Computed values

HSE06 predicts that Sc$_{2}$O$_{3}$ (space group No. 167) (temperature: 300) has a lattice part of the thermal conductivity parallel to c at 300 K (Boltzmann transport theory, HSE06 hybrid DFT) of 15.81 W/(m K). Experiment gives Sc2O3 (bixbyite, Ia-3) a thermal conductivity of 17 W/(m K) (298 K).

HSE06 gives NaGa$_{3}$SnP$_{4}$ (space group No. 156) (temperature: 300) a lattice part of the thermal conductivity parallel to c at 300 K (Boltzmann transport theory, HSE06 hybrid DFT) of 1.33 W/(m K).

HSE06 predicts that LaB3O6 (space group C2/c) (temperature: 300) has a lattice part of the thermal conductivity parallel to c at 300 K (Boltzmann transport theory, HSE06 hybrid DFT) of 2.78 W/(m K).

HSE06 predicts that Co3RhO6 (space group R3) (temperature: 300) has a lattice part of the thermal conductivity parallel to c at 300 K (Boltzmann transport theory, HSE06 hybrid DFT) of 76.13 W/(m K).

HSE06 gives ZrCuSiAs-type LaZnAsO (temperature: 300) a lattice part of the thermal conductivity parallel to c at 300 K (Boltzmann transport theory, HSE06 hybrid DFT) of 2.95 W/(m K).

HSE06 gives GaS (space group No. 58) (temperature: 300) a lattice part of the thermal conductivity parallel to c at 300 K (Boltzmann transport theory, HSE06 hybrid DFT) of 13.24 W/(m K). In the lab, GaS (P63/mmc) shows a thermal conductivity of 10 W/(m K) (single crystal, in the basal plane, 295 K, steady-state heat flow).

HSE06 gives β-Y$_{2}$Si$_{2}$O$_{7}$ (temperature: 300) a lattice part of the thermal conductivity parallel to c at 300 K (Boltzmann transport theory, HSE06 hybrid DFT) of 9.26 W/(m K). In experiments on Y2Si2O7 (C2/m), the thermal conductivity is 6.5 W/(m K) (polycrystal, 295 K, TDTR on single grains).

HSE06 predicts that Cs2CuTaSe4 (space group Fddd) (temperature: 300) has a lattice part of the thermal conductivity parallel to c at 300 K (Boltzmann transport theory, HSE06 hybrid DFT) of 0.17 W/(m K).

HSE06 gives Cd$_{2}$SeS (space group No. 115) (temperature: 300) a lattice part of the thermal conductivity parallel to c at 300 K (Boltzmann transport theory, HSE06 hybrid DFT) of 11.56 W/(m K).

HSE06 gives Y$_{2}$Hf$_{3}$N$_{6}$ (space group No. 12) (temperature: 300) a lattice part of the thermal conductivity parallel to c at 300 K (Boltzmann transport theory, HSE06 hybrid DFT) of 4.09 W/(m K).

HSE06 predicts that MgNb$_{6}$O$_{16}$ (space group No. 1) (temperature: 300) has a lattice part of the thermal conductivity parallel to c at 300 K (Boltzmann transport theory, HSE06 hybrid DFT) of 3.38 W/(m K).

HSE06 gives sulvanite-type Cu$_{3}$TaS$_{4}$ (temperature: 300) a lattice part of the thermal conductivity parallel to c at 300 K (Boltzmann transport theory, HSE06 hybrid DFT) of 4.80 W/(m K).